Calculated properties

B2 YAu in Pm3̄m
functional: GGA-PBEsol
bulk modulus B0: 96 GPa

Ge₅C in P6̄2m, biaxial ε∥ = +2%, (0001) plane
functional: GGA-PBE
D(E) averaged from about 0.4 eV below to about 0.4 eV above EF: 0.103 states/eV per atom
strain energy per atom: 9.320 meV per atom
average in-plane stress (tensile positive): 3.828 GPa

GeSiC2 in P-4m2, -0.75% biaxial strain in the (001) plane
functional: LDA
electron effective mass: 0.31 m_0

TiGe in F4̄3m, lattice fixed to that of SnGe
functional: GGA-PBEsol
bulk modulus B0: 30 GPa

TlVOF₄ in P2₁/c
functional: r²SCAN
calculated E_CBM − E_VBM over the mesh k-points only (may exceed the true Eg, taken as 0 if below 0.1 eV): 2.68 eV

Ba₂ZrSnO₆ in P4/mmm, lattice fixed to that of Ba₂TiSnO₆
functional: r²SCAN
calculated VBM–CBM gap: 4.90 eV
measured: unstrained BaZr0.5Sn0.5O3 (alloy, Pm-3m): band gap = 4.2 eV (UV-vis diffuse reflectance at room temperature)

Ti₂AlO₄ in Fd3̄m, at p = 6 GPa
functional: GGA-PBEsol
calculated VBM–CBM gap: 0.00 eV

Hf₄PtZn in C2/m
functional: GGA-PBE
D(E) averaged from about 0.2 eV below to about 0.2 eV above EF: 0.619 states/eV per atom

Mo4GaSe8 in F-43m
functional: r²SCAN
largest single-site spin moment (m_max): 0.182 μ_B

Mg₄MnO₅ in R3̄m, +1.6% axial strain along [0001] at fixed cross-section
functional: rigid-ion Morse (force field)
strain energy per atom: 2.230 meV per atom
uniaxial stress σ (positive in tension): 4.544 GPa

Mo₄Se₇S, isolated sheet, -1% in-plane biaxial strain
functional: GFN1-xTB (tight binding)
calculated VBM–CBM gap: 1.44 eV

hexagonal WC in P6̄m2
functional: rSCAN
mean atomic volume: 10.4 Å3/atom
measured: volume = 10.38 Å³/atom (diffraction)